First-principles data

* rock-salt TiN (Fm-3m): DFT-PBE theoretical density 5.366 g cm⁻³, mean nearest-neighbor separation 2.123 Å, lattice parameter a 4.247 Å, avg. NN distance at the Ti site (6 neighbors) 2.123 Å; vs lab value: density = 5.4 g/cm³ (cubic (fcc)), a = 4.24 Å (rock salt, 300 K)
* SnSi2GeO8 (C2, monoclinic), +1.2% uniaxial strain along [010]: PET-OMat-S (machine-learned potential) atomic volume 16 Å^3/atom
* MnPSe3 (C2/m, monoclinic): rev-vdW-DF2 atomic volume 23 Å^3/atom
* rutile TiO2 (P42/mnm, tetragonal), +0.75% shear strain between [100] and [001]: B3LYP theoretical E_gap 3.7 eV; vs lab value: unstrained TiO2 (rutile, P42/mnm): band gap = 3.05 eV (approximate)
* sodium palladium carbide Na2PdC2 (P-3m1, trigonal), +2.4% biaxial strain in the (0001) plane, other dimensions held: DFT-PBEsol (remark: doubtful) average high-frequency dielectric constant 7.819, static refractive index n(0) averaged over directions 2.796
* Ge3Si7 (R3m), -1.5% biaxial strain in the (0001) plane: Tersoff (force field) strain-induced change in total energy 6.159 meV/atom, avg. in-plane stress (+ = tension) -3.225 GPa
* Ti2CN (Cmmm, orthorhombic), +3.6% shear strain between [001] and [100]: GFN1-xTB (tight binding) strain-induced change in total energy 5.044 meV/atom, shear stress 4.693 GPa
* strontium yttrium gallium oxide SrYGaO4 (I4mm, tetragonal), at 12 GPa: DFT-PBE atomic volume 12 Å^3/atom
* lead copper cadmium oxide Pb2CuCdO4 (P4/mmm, tetragonal), at 1.5 GPa: DFT-PBE near-Fermi-level density of states (DOS, window half-width ≈ 0.2 eV) 0.105 states/eV per atom
* Al2Ga2N3As (P3m1, trigonal): WC (remark: doubtful: the average over energy may be far from the value at the Fermi level itself, and can even change the other way) near-Fermi-level density of states (DOS, window half-width ≈ 0.2 eV) 0.116 states/eV per atom
* Si2O3H2 (R-3, rhombohedral): DFT (LDA) theoretical minimum vertical band gap 6.319 eV
* Nb2Hg2O7 pyrochlore, +1% biaxial strain in the (001) plane, other dimensions held: HSE06+D3(BJ)-ATM theoretical minimum vertical band gap 2.544 eV
* zinc aluminum tin nitride ZnAl6SnN8 (Pm, monoclinic): SevenNet-l3i5 (machine-learned potential) (remark: without LO-TO splitting) maximum zone-center phonon frequency (no LO-TO splitting) 754 cm-1
* SnVS2Se2, 2D form, +1.5% uniaxial strain in its plane, at right angles to a shortest lattice vector: DFT-PBE E_vac − EF 5.7 eV
* ordered Sn0.75Ge0.25O (Cm, monoclinic): DFT (LDA) atomic volume 16 Å^3/atom
* ruthenium zinc nitride Ru3ZnN (Pm-3m, cubic): DFT-PBE near-Fermi-level density of states (DOS, window half-width ≈ 0.2 eV) 0.951 states/eV per atom